DFT results

Nb$_2$TaBa$_4$LiO$_{12}$ in I4/mmm, tetragonal was studied in MACE-MPA-0 (machine-learned potential), where its polycrystalline shear modulus in the Voigt-Reuss-Hill approximation equals 70.77 GPa, its E$_{Hill}$ equals 176.2 GPa, its C11 equals 201.9 GPa, its C12 equals 74.66 GPa, its C13 equals 72.92 GPa and its C33 equals 192.1 GPa.

Within optB88-vdW, InLiSi in F$\bar{4}$3m, cubic is found to have a polycrystalline shear modulus in the Voigt-Reuss-Hill approximation of 39.16 GPa, an E$_{Hill}$ of 92.20 GPa, a C11 of 93.85 GPa, a C12 of 24.50 GPa and a C44 of 42.47 GPa.

PbMnF$_6$ in P$\bar{1}$, triclinic (on the lattice of MnSnF6) was studied in DFT (PBEsol), where its polycrystalline shear modulus in the Voigt-Reuss-Hill approximation equals 11.01 GPa, its E$_{Hill}$ equals 22.79 GPa, its largest local spin magnetic moment μ$_{spin}$ equals 2.487 μB, its VRH Poisson's ratio equals 0.035, its longitudinal wave velocity of the polycrystalline aggregate equals 2.124 km s⁻¹ and its polycrystalline transverse sound velocity equals 1.475 km s⁻¹.

Al$_5$NiCuCo$_2$Ru in Amm2, orthorhombic was studied in MACE-MPA-0 (machine-learned potential), where its polycrystalline shear modulus in the Voigt-Reuss-Hill approximation equals 85.27 GPa, its E$_{Hill}$ equals 219.9 GPa, its VRH Poisson's ratio equals 0.289, its longitudinal wave velocity of the polycrystalline aggregate equals 6.722 km s⁻¹, its polycrystalline transverse sound velocity equals 3.659 km s⁻¹ and its θ$_D$ from the mean sound velocity equals 524.8 K.

Within DFT (PBEsol), AlMg$_3$N$_3$ in P6$_3$/mmc, hexagonal is found to have a polycrystalline shear modulus in the Voigt-Reuss-Hill approximation of 15.92 GPa, an E$_{Hill}$ of 45.32 GPa, a C11 of 132.2 GPa, a C12 of 92.45 GPa, a C13 of 53.91 GPa and a C33 of 220.7 GPa.

GaBAs$_2$ in P$\bar{4}$m2, tetragonal was studied in optB88-vdW, where its polycrystalline shear modulus in the Voigt-Reuss-Hill approximation equals 61.59 GPa, its E$_{Hill}$ equals 148.3 GPa, its C11 equals 171.4 GPa, its C12 equals 22.58 GPa and its C13 equals 51.02 GPa.

PdCuZn4 in C2/m was studied in PET-OMAD-S (machine-learned potential), where its polycrystalline shear modulus in the Voigt-Reuss-Hill approximation equals 42.80 GPa, its E$_{Hill}$ equals 115.1 GPa, its VRH Poisson's ratio equals 0.344, its longitudinal wave velocity of the polycrystalline aggregate equals 4.469 km s⁻¹, its polycrystalline transverse sound velocity equals 2.178 km s⁻¹ and its θ$_D$ from the mean sound velocity equals 308.0 K.

GaAlO3 in R3m was studied in MACE-MPA-0 (machine-learned potential), where its polycrystalline shear modulus in the Voigt-Reuss-Hill approximation equals 97.38 GPa, its E$_{Hill}$ equals 251.8 GPa, its C11 equals 342.0 GPa, its C12 equals 193.6 GPa, its C13 equals 104.7 GPa and its C33 equals 341.0 GPa.

Within DFT (PBEsol), Cu$_4$Ni$_3$Co in P$\bar{4}$m2, tetragonal is found to have a polycrystalline shear modulus in the Voigt-Reuss-Hill approximation of 77.37 GPa, an E$_{Hill}$ of 205.3 GPa, a C11 of 252.8 GPa, a C12 of 167.6 GPa, a C13 of 171.1 GPa and a C33 of 252.9 GPa.

SnMg$_2$S$_4$ in Fd$\bar{3}$m, cubic was studied in MACE-MPA-0 (machine-learned potential), where its polycrystalline shear modulus in the Voigt-Reuss-Hill approximation equals 28.09 GPa, its E$_{Hill}$ equals 73.44 GPa, its C11 equals 89.61 GPa, its C12 equals 50.49 GPa, its C44 equals 35.79 GPa and its VRH Poisson's ratio equals 0.307.

Within PET-MAD-S 1.6 (machine-learned potential), Al$_3$In$_2$As$_4$P in I$\bar{4}$m2, tetragonal is found to have a polycrystalline shear modulus in the Voigt-Reuss-Hill approximation of 35.06 GPa, an E$_{Hill}$ of 89.17 GPa, a C11 of 119.0 GPa, a C12 of 27.60 GPa, a C13 of 49.11 GPa and a C33 of 96.57 GPa.

Within PET-OMat-S (machine-learned potential), LaN$_2$ in Fm$\bar{3}$m, cubic (remark: doubtful: the cell is unstable against strain in DFT) is found to have a polycrystalline shear modulus in the Voigt-Reuss-Hill approximation of 48.14 GPa, an E$_{Hill}$ of 122.9 GPa, a C11 of 173.0 GPa, a C12 of 51.17 GPa, a C44 of 41.10 GPa and a VRH Poisson's ratio of 0.277.

Pt$_2$B in Pnnm, orthorhombic was studied in PET-OMat-S (machine-learned potential), where its polycrystalline shear modulus in the Voigt-Reuss-Hill approximation equals 51.79 GPa, its E$_{Hill}$ equals 144.3 GPa, its VRH Poisson's ratio equals 0.394, its longitudinal wave velocity of the polycrystalline aggregate equals 4.205 km s⁻¹, its polycrystalline transverse sound velocity equals 1.762 km s⁻¹ and its θ$_D$ from the mean sound velocity equals 250.4 K.

Fe3PtMn4 in Pmmm was studied in PET-OMat-S (machine-learned potential), where its polycrystalline shear modulus in the Voigt-Reuss-Hill approximation equals 104.2 GPa, its E$_{Hill}$ equals 204.1 GPa, its VRH Poisson's ratio equals -0.021, its longitudinal wave velocity of the polycrystalline aggregate equals 4.421 km s⁻¹, its polycrystalline transverse sound velocity equals 3.157 km s⁻¹ and its θ$_D$ from the mean sound velocity equals 449.9 K.

ZnHg$_5$Se$_3$Te$_3$ in P3m1, trigonal was studied in PET-MAD-S 1.6 (machine-learned potential), where its polycrystalline shear modulus in the Voigt-Reuss-Hill approximation equals 13.57 GPa, its E$_{Hill}$ equals 36.84 GPa, its C11 equals 60.62 GPa, its C12 equals 35.44 GPa, its C13 equals 28.97 GPa and its C33 equals 81.60 GPa.

B$_2$SbAs in P$\bar{4}$m2, tetragonal was studied in MACE-MPA-0 (machine-learned potential), where its polycrystalline shear modulus in the Voigt-Reuss-Hill approximation equals 63.55 GPa, its E$_{Hill}$ equals 166.2 GPa, its C11 equals 222.9 GPa, its C12 equals 77.81 GPa, its C13 equals 120.1 GPa and its C33 equals 218.9 GPa.

Ga$_2$Al$_4$FeSc$_2$ in I4/mmm, tetragonal was studied in SevenNet-l3i5 (machine-learned potential), where its polycrystalline shear modulus in the Voigt-Reuss-Hill approximation equals 29.25 GPa, its E$_{Hill}$ equals 79.47 GPa, its C11 equals 138.5 GPa, its C12 equals 66.92 GPa, its C13 equals 65.16 GPa and its C33 equals 175.1 GPa.

Al$_2$In$_4$P$_5$As in P3m1, trigonal was studied in SevenNet-0+D3(BJ) (machine-learned potential), where its polycrystalline shear modulus in the Voigt-Reuss-Hill approximation equals 26.52 GPa, its E$_{Hill}$ equals 70.61 GPa, its C11 equals 108.3 GPa, its C12 equals 52.34 GPa, its C13 equals 47.67 GPa and its C33 equals 115.5 GPa.

Within r2SCAN meta-GGA, antifluorite Mg2Ge in Fm-3m (on the lattice of Mg2Si) is found to have a polycrystalline shear modulus in the Voigt-Reuss-Hill approximation of 51.64 GPa, an E$_{Hill}$ of 120.3 GPa, a C11 of 129.8 GPa, a C12 of 24.81 GPa and a C44 of 51.08 GPa. In experiments on unstrained Mg2Ge (Fm-3m), the shear modulus is 46.9 GPa (single crystal, isotropic average of measured single-crystal elastic constants), the C11 is 118 GPa (single crystal, 298 K, adiabatic), the C12 is 23 GPa (sound velocities) and the C44 is 47 GPa (single crystal, 298 K, adiabatic).

Within PET-OMat-S (machine-learned potential), Au$_2$CoMg$_3$ in P4/mmm, tetragonal is found to have a polycrystalline shear modulus in the Voigt-Reuss-Hill approximation of 31.38 GPa, an E$_{Hill}$ of 83.64 GPa, a C11 of 107.9 GPa, a C12 of 63.56 GPa, a C13 of 77.71 GPa and a C33 of 96.83 GPa.

Within DFT (PBEsol), Ni$_5$VAs in P4/mmm, tetragonal is found to have a polycrystalline shear modulus in the Voigt-Reuss-Hill approximation of 64.54 GPa, an E$_{Hill}$ of 174.7 GPa, a C11 of 249.6 GPa, a C12 of 177.9 GPa, a C13 of 172.7 GPa and a C33 of 247.3 GPa.

Within DFT (PBEsol), Tl2CdZnF6 in Fm-3m is found to have a polycrystalline shear modulus in the Voigt-Reuss-Hill approximation of 21.68 GPa, an E$_{Hill}$ of 59.46 GPa, a C11 of 125.8 GPa, a C12 of 52.44 GPa and a C44 of 15.02 GPa.

Within SevenNet-0 (machine-learned potential), K2CdSi in Cmcm is found to have a polycrystalline shear modulus in the Voigt-Reuss-Hill approximation of 8.58 GPa, an E$_{Hill}$ of 22.26 GPa, a VRH Poisson's ratio of 0.297, a longitudinal wave velocity of the polycrystalline aggregate of 3.293 km s⁻¹, a polycrystalline transverse sound velocity of 1.768 km s⁻¹ and a θ$_D$ from the mean sound velocity of 183.1 K.

Ta$_2$Ge$_3$ in C2/m, monoclinic was studied in MACE-MPA-0 (machine-learned potential), where its polycrystalline shear modulus in the Voigt-Reuss-Hill approximation equals 77.43 GPa, its E$_{Hill}$ equals 204.0 GPa, its VRH Poisson's ratio equals 0.318, its longitudinal wave velocity of the polycrystalline aggregate equals 5.006 km s⁻¹, its polycrystalline transverse sound velocity equals 2.588 km s⁻¹ and its θ$_D$ from the mean sound velocity equals 337.8 K.

CoLaAs in I4$_1$md, tetragonal was studied in MACE-MPA-0 (machine-learned potential), where its polycrystalline shear modulus in the Voigt-Reuss-Hill approximation equals 37.02 GPa, its E$_{Hill}$ equals 97.53 GPa, its C11 equals 137.0 GPa, its C12 equals 53.88 GPa, its C13 equals 72.00 GPa and its C33 equals 131.5 GPa.

Within PET-OMat-S (machine-learned potential), Co$_2$Sr$_2$CP$_2$ in C2/m, monoclinic is found to have a polycrystalline shear modulus in the Voigt-Reuss-Hill approximation of 35.81 GPa, an E$_{Hill}$ of 92.64 GPa, a VRH Poisson's ratio of 0.294, a longitudinal wave velocity of the polycrystalline aggregate of 4.986 km s⁻¹, a polycrystalline transverse sound velocity of 2.695 km s⁻¹ and a θ$_D$ from the mean sound velocity of 343.9 K.

Mn2ZnGa in P4/mmm was studied in PET-OMat-S (machine-learned potential), where its polycrystalline shear modulus in the Voigt-Reuss-Hill approximation equals 63.55 GPa, its E$_{Hill}$ equals 156.0 GPa, its C11 equals 161.7 GPa, its C12 equals 43.49 GPa, its C13 equals 76.37 GPa and its C33 equals 143.8 GPa.

Within PET-MAD-S 1.6 (machine-learned potential), InCdLa in P6$_3$mc, hexagonal is found to have a polycrystalline shear modulus in the Voigt-Reuss-Hill approximation of 33.27 GPa, an E$_{Hill}$ of 84.17 GPa, a C11 of 121.1 GPa, a C12 of 51.00 GPa, a C13 of 39.78 GPa and a C33 of 65.35 GPa.

Within DFT (PBEsol), ordered K$_{0.25}$Cs$_{0.75}$I in Cmmm, orthorhombic is found to have a polycrystalline shear modulus in the Voigt-Reuss-Hill approximation of 4.74 GPa, an E$_{Hill}$ of 12.36 GPa, a VRH Poisson's ratio of 0.302, a longitudinal wave velocity of the polycrystalline aggregate of 2.123 km s⁻¹ and a polycrystalline transverse sound velocity of 1.130 km s⁻¹.

Within SevenNet-l3i5 (machine-learned potential), Al$_6$Co$_5$Ir in Cmmm, orthorhombic is found to have a polycrystalline shear modulus in the Voigt-Reuss-Hill approximation of 81.47 GPa, an E$_{Hill}$ of 215.4 GPa, a VRH Poisson's ratio of 0.322, a longitudinal wave velocity of the polycrystalline aggregate of 6.448 km s⁻¹, a polycrystalline transverse sound velocity of 3.302 km s⁻¹ and a θ$_D$ from the mean sound velocity of 480.8 K.

ordered FeAl$_{1.5}$Ga$_{0.5}$ in C2, monoclinic (on the lattice of Ru2Al3Ga) was studied in PET-OMat-S (machine-learned potential), where its polycrystalline shear modulus in the Voigt-Reuss-Hill approximation equals 45.10 GPa, its E$_{Hill}$ equals 111.7 GPa, its VRH Poisson's ratio equals 0.238, its longitudinal wave velocity of the polycrystalline aggregate equals 5.055 km s⁻¹, its polycrystalline transverse sound velocity equals 2.964 km s⁻¹ and its θ$_D$ from the mean sound velocity equals 404.5 K.

AlLa$_2$ in Pnma, orthorhombic was studied in PET-OMat-S (machine-learned potential), where its polycrystalline shear modulus in the Voigt-Reuss-Hill approximation equals 15.73 GPa, its E$_{Hill}$ equals 41.61 GPa, its VRH Poisson's ratio equals 0.323, its longitudinal wave velocity of the polycrystalline aggregate equals 3.310 km s⁻¹, its polycrystalline transverse sound velocity equals 1.693 km s⁻¹ and its θ$_D$ from the mean sound velocity equals 180.3 K.